Computed values

Ga3AlAs2P2 (P1), Ge substituting for Ga (site 3 of 3), 1 in 12
functional: DFT (PBE)
remark: doubtful: it includes the strain energy of another functional's geometry
ΔE_sub: 1.50 eV

BAl₂N₃ (No. 8)
functional: DFT (PBE)
V/N: 9.0 Å³/atom

FeCoSi₄ (No. 166)
functional: MACE-MPA-0 (machine-learned potential)
remark: without LO-TO splitting
highest phonon wavenumber at q = 0 (without LO–TO splitting): 315 cm⁻¹

ScTaC2 (R-3m), W substituting for Ta, 1 in 7
functional: PET-OMAD-S (machine-learned potential)
ΔE_sub: 1.10 eV

GeSiO₄ (No. 65), (100) facet, 12.3 Å film
functional: DFT (PBE)
valence band maximum below the vacuum level: 8.01 eV

Si8CGe7 (P1), neutral Si-on-Ge antisite (site 2 of 4), 32-atom cell, from the pure elements
functional: optB88-vdW
remark: doubtful: it includes the strain energy of another functional's geometry
ΔEf: -0.13 eV

Cu3Au-type TaIr₃, (111) facet, 4.5 Å film
functional: DFT (PBE)
γ_surf: 2.53 J m⁻²

Hg5Se2Te3 (Imm2)
functional: Stillinger-Weber (force field)
remark: without LO-TO splitting
highest phonon wavenumber at q = 0 (without LO–TO splitting): 205 cm⁻¹

Li2AgSb (Cmcm), (100) surface, 4.0 Å film
functional: SCAN
calculated electronic band gap: 0.35 eV

Sn₅SeTe₄ (No. 166), (112̄0) facet, 4.4 Å film
functional: PET-OMat-S (machine-learned potential)
γ_surf: 0.14 J m⁻²

zincblende MgSe, (110) facet, 4.2 Å film
functional: HSE06@PBE
CBM depth below vacuum: 3.09 eV

high-temperature clinoenstatite (MgSiO₃)
functional: DFT (PBEsol)
calculated smallest valence-to-conduction band gap at the same k-point: 4.560 eV
measured: MgSiO3 (enstatite, Pbca): band gap 8.8 eV (300 K, normal-incidence specular reflectance)

rock-salt YSb, (001) facet, 18.4 Å film
functional: DFT (PBE)
average DOS within approximately ±0.2 eV of the Fermi level: 0.123 states/eV per atom

MgO₂ (No. 166), (112̄0) facet, 4.8 Å film
functional: DFT (PBE)
valence band maximum below the vacuum level: 4.20 eV

Mo₂S₃Se (No. 12)
functional: DFT-LDA
V/N: 17.6 Å³/atom

clinosafflorite (CoAs₂)
functional: DFT (PBEsol)
unit-cell parameter a: 5.854 Å
unit-cell parameter b: 5.809 Å
lattice parameter c: 5.912 Å
density: 7.688 g/cm^3
avg. NN distance rNN: 2.310 Å
lattice angle β of the conventional cell: 116.2 deg
measured: a = 5.911, b = 5.868, c = 5.959 Å (powder, on the paper's own axes), density 7.479 g/cm³ (deformed marcasite, 299 K)

NiFe (No. 51)
functional: vdW-DF2
remark: doubtful: it includes the strain energy of another functional's geometry
E_f: 0.00 eV/atom

BaMnCoAs2 (I-4m2), (100) surface, 6.0 Å film
functional: DFT (PBE)
calculated electronic band gap: 0.00 eV

Al₃InP₂Sb₂ (No. 8), (010) facet, 6.3 Å film
functional: r2SCAN meta-GGA
valence band maximum below the vacuum level: 5.42 eV

monoclinic Ag₂CO₃, (001) facet, 5.0 Å film
functional: RPBE
CBM depth below vacuum: 3.97 eV

SnGe₃Si₁₂ (No. 8)
functional: GFN1-xTB (tight binding)
calculated maximum gap around the Fermi energy: 0.268 eV
calculated E_gap (HOMO-LUMO): 0.268 eV

Mo₂CuAl₅ (No. 123), neutral Al monovacancy (VAl) (next to 6 Al, 2 Cu and 4 Mo), 32-atom cell
functional: DFT (PBEsol)
average outward movement of the atoms coordinating the defect site: -0.054 Å
maximum atomic displacement in the host lattice: 0.166 Å

CdZnTe₂ (No. 156), (112̄0) facet, 6.6 Å film
functional: DFT-LDA
CBM depth below vacuum: 3.64 eV

InGaAl2P4 (P3m1), (11-20) surface, 3.9 Å film
functional: SCAN
CBM depth below vacuum: 3.76 eV

AgGaO2 (P3m1), (11-20) surface, 9.4 Å film
functional: DFT (PBEsol)
valence band maximum below the vacuum level: 5.95 eV

CdI2-type MgBr₂, isolated sheet, 2 layers
functional: PET-OMAD-S+D3(BJ) (machine-learned potential)
cleaving energy: 0.32 J m⁻²

GeBiSbTe₄, As dopant on a Te site (AsTe) (next to 3 Bi and 3 Sb) in a sheet, 25% As
functional: r2SCAN meta-GGA
remark: doubtful
net μ_spin per cell: 0.131 μB
highest spin magnetic moment among all atomic sites: 0.022 μB

In₂PSb (No. 156)
functional: DFT-LDA
remark: doubtful
average DOS within approximately ±0.4 eV of the Fermi level: 0.069 states/eV per atom

LaTi₂BiO₆ (No. 155), Cl dopant on an O site (ClO) (3-fold site), 1 in 18
functional: r2SCAN meta-GGA
ΔE_sub: 3.21 eV

AlGaPAs (No. 8)
functional: rSCAN
remark: doubtful: it includes the strain energy of another functional's geometry
alloy formation enthalpy from the P3m1 parent compounds Ga₂PAs and Al₂PAs: 6.213 meV per atom

NbRuSb half-Heusler, (110) facet, 10.9 Å film
functional: SCAN
remark: doubtful: it includes the strain energy of another functional's geometry
γ_surf: 2.12 J m⁻²

Mo2CrWB16 (P-1)
functional: DFT (PBEsol)
average DOS within approximately ±0.4 eV of the Fermi level: 0.112 states/eV per atom
alloy formation enthalpy from the C2/m parent compounds MoCrB₈ and MoWB₈: 6.033 meV per atom